First-principles data

Hf3ZrC4 in R-3m (-1.5% uniaxial strain along [0001]) was studied in AM05, where its calculated energy band gap equals 0.0 eV.
In the lab, Zr (P63/mmc) shows a band gap of 0 eV (a metal, no gap). α-Zr in P63/mmc was studied in LDA+SOC, where its calculated energy band gap equals 0.0 eV.
When unstrained SrSb2O6 (P-31m) is measured, the band gap is 5.0 eV (powder, optical). PbSb2O6-type SrSb2O6 in P-31m (+1.5% biaxial strain in the (0001) plane) was studied in HSE06@PBE, where its calculated energy band gap equals 4.1 eV.
Within GGA-PBEsol, trigonal ordered Ta₀.₃₇₅Nb₀.₆₂₅N in P3m1 (+1.5% biaxial strain in the (0001) plane) is found to have a calculated energy band gap of 0.0 eV.
Measurements on NaBr (Fm-3m) find a band gap of 7.5 eV (rock-salt, approximate). rock salt NaBr in Fm3̄m was studied in PBE0@PBE, where its calculated energy band gap equals 6.1 eV.
orthorhombic Ag₃Cu₃Sn₂ intermetallic in Pmm2 (-2% biaxial strain in the (001) plane) was studied in GGA-PBEsol, where its calculated energy band gap equals 0.0 eV.
Within HSE06@PBE, monoclinic MgHfSi₂O₇ in C2 (+3% uniaxial strain along [010]) is found to have a calculated energy band gap of 6.5 eV.
Within HSE06@PBE, cubic NaAg₃I₄ (sodium silver iodide) in P4̄3m is found to have a calculated energy band gap of 2.9 eV.
Within GGA-PBEsol, tetragonal Sr₂HfSnO₆ (strontium hafnium tin oxide) in I4/m is found to have a calculated energy band gap of 4.1 eV.
Within LDA, orthorhombic Fe₅Ni₃ intermetallic in Cmmm (+2.4% biaxial strain in the (100) plane, other dimensions held) (remark: doubtful) is found to have a calculated energy band gap of 0.0 eV.
In the lab, unstrained SiC (6H, P63mc) shows a band gap of 2.86 eV (300 K). Within PBE0@PBE, 6H-SiC (+2.4% biaxial strain in the (11-20) plane) is found to have a calculated energy band gap of 3.3 eV.
Measurements on WTe2 (6-layer polytype, Pmn21) find a band gap of 0.03 eV (film, doped, 2 layers, 10 K, ARPES). Within rev-vdW-DF2, 2H-WTe2 in P63/mmc (-1.5% biaxial strain in the (0001) plane) is found to have a calculated energy band gap of 0.7 eV.